At the PET-OMat-S (machine-learned potential) level, InLiO [C2/m] (at 2 GPa) shows a V/N of 16.2 Å³/atom.
According to PET-OMat-S (machine-learned potential), ordered Hf0.25Zr0.75O2 [Amm2, #38] ((010) biaxial strain, ε = +1.5%) has a V/N of 11.7 Å³/atom.
At the PET-OMat-S (machine-learned potential) level, O3-NaScO2 ((0001) biaxial strain, ε = +1.5%) shows a V/N of 12.3 Å³/atom. Experiment gives unstrained NaScO2 (R-3m) a volume of 11.77 Å³/atom (diffraction).
According to DFT-PBEsol, Mg2Zn2S3Se [P1] (P1 order with 67% unlike pairs) has a V/N of 22.1 Å³/atom.
At the PBE+D3(BJ) level, NaGaSSe [P3m1] shows a V/N of 25.4 Å³/atom.
According to DFT (LDA), PbCdTe2 [R3m, #160] has a V/N of 35.4 Å³/atom.
At the GFN1-xTB (tight binding) level, AuCu5Cl6 [R3] shows a V/N of 21.9 Å³/atom.
According to DFT-PBE, V4Mn3Fe5 [P63/mmc, #194] has a V/N of 11.7 Å³/atom.